First-principles data

Crystal, Space group, Case, Method, Remark, Result, experimental value
Pt2NCl, P-4m2, -, PBEsol, -, a-axis lattice constant 3.031 Å; c-axis lattice parameter 6.534 Å; mass density 12.16 g cm⁻³; mean distance to the closest neighbouring atom 2.122 Å, -
hcp rhenium, P63/mmc, -, PBE, -, density of states N(E) averaged over approximately EF ± 0.2 eV 0.807 states/eV per atom, -
AgAlTe2, I-42d, on the lattice of AgGaTe2, r2SCAN, -, calculated band gap 1.69 eV, "unstrained AgAlTe2 (chalcopyrite, I-42d): band gap = 2.35 eV"
purple plague (AuAl2), Fm-3m, -, SevenNet-0 (machine-learned potential), -, G_VRH 18.05 GPa; Young's modulus (Voigt–Reuss–Hill average) 51.26 GPa; elastic stiffness constant C11 125.7 GPa; elastic stiffness constant C12 97.67 GPa; elastic stiffness constant C44 21.37 GPa; Poisson's ratio (Hill) 0.420, -
GaAl2B3N6, P-6m2, -, HSE06, -, calculated band gap 2.23 eV, -
Mg4CdO5, Immm, at 8 GPa, PBEsol, -, atomic volume 9.7 A^3/atom, -
calcium iodide, -, "2D form, fixed PbI2 cell", rSCAN, -, CBM depth below vacuum 2.69 eV, -
2H delafossite copper gallium oxide, -, -, revPBE, without LO-TO splitting, highest-frequency Γ mode without LO–TO splitting 704 cm-1, "CuGaO2 (rhombohedral delafossite, R-3m): highest zone-centre phonon = 729 cm⁻¹ (Raman spectroscopy)"
Ni2CuSn, F-43m, external pressure of 1.5 GPa, LDA, -, density of states N(E) averaged over approximately EF ± 0.2 eV 0.525 states/eV per atom; mean Fermi speed 6.424 10⁵ m/s, -
Hf2Ni3Si4, Cmce, +3% biaxial strain in the (001) plane, optB88-vdW, -, density of states N(E) averaged over approximately EF ± 0.4 eV 0.434 states/eV per atom; total energy per atom referenced to zero strain 21.58 meV atom⁻¹; average of the two in-plane principal stresses (tension taken as positive) 7.875 GPa, -
clinopyroxene magnesium metagermanate, C2/c, -, PBE0@PBE, -, calculated min. direct gap 5.425 eV, "MgGeO3 (Pbca): optical gap = 5.68 eV (polycrystal, 295 K, diffuse reflectance)"
HfNbC2, P4/mmm, -, PBE, -, density of states N(E) averaged over approximately EF ± 0.2 eV 0.304 states/eV per atom; mean Fermi speed 6.931 10⁵ m/s; G_VRH 200.7 GPa; Young's modulus (Voigt–Reuss–Hill average) 481.5 GPa; elastic stiffness constant C11 519.2 GPa; elastic stiffness constant C12 165.5 GPa, -
Ce2TiO6, P-3m1, fixed Ce2ZrO6 cell, BLYP+U, -, harmonic mean of the directional hole effective masses 1.380 m0, -
YScInN3, Imm2, -, PBEsol, doubtful, harmonic mean of the directional hole effective masses 0.614 m0, -
lead titanate, I4/mcm, -, LDA, -, mean electronic dielectric constant ε∞ 8.671; mean long-wavelength refractive index 2.945, "PbTiO3 (P4mm): electronic permittivity = 7 (300 K), refractive index = 2.668 (ceramic, at 633 nm)"
AgInAsCl, P3m1, (0001) in-plane biaxial strain of +2%, GW (G₀W₀@PBE), -, calculated min. direct gap 0.794 eV, -
zinc-blende ZnS, -, -, PET-OMat-S+D3(BJ) (machine-learned potential), -, G_VRH 33.10 GPa; Young's modulus (Voigt–Reuss–Hill average) 86.77 GPa; elastic stiffness constant C11 102.5 GPa; elastic stiffness constant C12 63.36 GPa; elastic stiffness constant C44 47.02 GPa; Poisson's ratio (Hill) 0.311, "shear modulus = 31.5 GPa (cubic), Young's modulus = 74 GPa (polycrystal, CVD, treated at high temperature and pressure), C11 = 104.62 GPa (cubic, single crystal, 298 K, constant E), C12 = 62.7 GPa (zinc blende), C44 = 46.13 GPa (cubic, single crystal, 298 K, constant E), Poisson's ratio = 0.28 (Cleartran)"
NaMnF3, Pm-3m, -, LDA+U, doubtful, harmonic mean of the directional hole effective masses 3.024 m0, -
CoNiSi2, Pmn21, -, PBE, doubtful: it includes the strain energy of another functional's geometry, formation energy per atom -0.51 eV per atom, -
CoNi2Ag3, Cm, -, r2SCAN, -, density of states N(E) averaged over approximately EF ± 0.2 eV 0.732 states/eV per atom; spin polarization P close to the Fermi level -57.73 %; largest local magnetic moment (spin contribution) 1.973 μB, -
NaBaIn3P4, P-43m, -, PBE, doubtful, G_VRH 6.04 GPa; Young's modulus (Voigt–Reuss–Hill average) 17.27 GPa; elastic stiffness constant C11 57.07 GPa; elastic stiffness constant C12 32.70 GPa; elastic stiffness constant C44 3.62 GPa; Poisson's ratio (Hill) 0.429, -
antifluorite potassium hexabromorhenate, -, (111) in-plane biaxial strain of +2%, optB86b-vdW, not the ground state, largest local magnetic moment (spin contribution) 2.350 μB, -
ZrPb3S8, -, 2D form, HSE06, -, CBM depth below vacuum 6.55 eV, -
C54 titanium disilicide, -, -2.4% [010] uniaxial strain, PBE, -, atomic volume 13.9 A^3/atom, unstrained TiSi2 (Fddd): volume = 14.14 Å³/atom (diffraction)
HgMg2SeTe2, I-4m2, -, PBEsol+D3(BJ), -, formation energy per atom -0.63 eV per atom, -
TaNb2V2N5, R3m, -, PET-OMAD-S (machine-learned potential), without LO-TO splitting, highest-frequency Γ mode without LO–TO splitting 614 cm-1, -
Ge2SiN4, R3m, -, PET-OMAD-S (machine-learned potential), -, atomic volume 9.4 A^3/atom, -
Sn3GeSi2N8, Pm, +1.5% uniaxial strain along [010], PBE, -, longest center-to-vertex distance in the N coordination polyhedron 2.085 Å; mean lateral strain ε_lat -0.258 %, -
Ba2Mn2Sb3Bi, Immm, -, PBE, -, largest local magnetic moment (spin contribution) 3.792 μB, -
AgIn, P-6m2, -, PBE, -, softest optical mode frequency at q = 0 (negative if unstable) 66.49 cm-1, -
Li16Nb2N8O, R-3, -, PBEsol, -, formation energy per atom -1.08 eV per atom, -
greenockite (cadmium sulfide), -, -1.2% [0001] uniaxial strain, PET-OMAD-S (machine-learned potential), -, total energy per atom referenced to zero strain 0.709 meV atom⁻¹; longitudinal stress in uniaxial tension (+) or compression (−) -0.762 GPa, -